{"formula": "Mg3Zn2CdSe6", "sg": "P31m", "xc": "MACE-MPA-0 (machine-learned potential)", "lowest Γ-point phonon frequency excluding acoustic modes (imaginary reported as negative) [cm^-1]": 49.50}
{"formula": "B2NP", "sg": "Amm2", "xc": "HSE06@PBE", "calculated E_g^dir [eV]": 1.913}
{"formula": "TiCo2Al", "sg": "P4/mmm", "case": "-1.6% uniaxial strain along [001]", "xc": "LDA", "density of states within about 0.2 eV of the Fermi energy [states/eV per atom]": 0.602, "mean magnitude of the group velocity on the Fermi surface [10⁵ m/s]": 3.167, "elastic strain energy [meV atom⁻¹]": 2.030, "σ (uniaxial, tension positive) [GPa]": -4.390}
{"formula": "HfWO5", "sg": "I4mm", "case": "on the lattice of TiWO5", "xc": "PBE", "remark": "doubtful", "m_h* (harmonic average over directions) [m0]": 1.545}
{"formula": "MnTi2S2Se2", "sg": "C2/m", "xc": "PBEsol", "N(E_F) [states/eV per atom]": 0.485, "spin polarization near the Fermi level [%]": -37.56, "maximum local spin moment [Bohr magnetons]": 3.260}
{"formula": "L10 NiCu", "sg": "P4/mmm", "xc": "r2SCAN", "remark": "without LO-TO splitting", "ω_max(Γ) [cm^-1]": 286}
{"formula": "SnSi2C3", "sg": "P3m1", "xc": "PBEsol", "ρ [g/cm³]": 4.804, "average distance from each atom to its closest neighbor [Å]": 1.918, "lattice constant a [Å]": 3.244, "unit-cell parameter c [Å]": 7.998, "average distance from the Sn site to its 4 nearest neighbors [Å]": 2.100}
{"formula": "PdTe2", "sg": "P-3m1", "case": "at 1.5 GPa", "xc": "SCAN", "atomic volume [Å^3/atom]": 23.4, "experimental value": "PdTe2 (P-3m1) at ambient pressure: volume 23.90 Å³/atom (113 K, diffraction)"}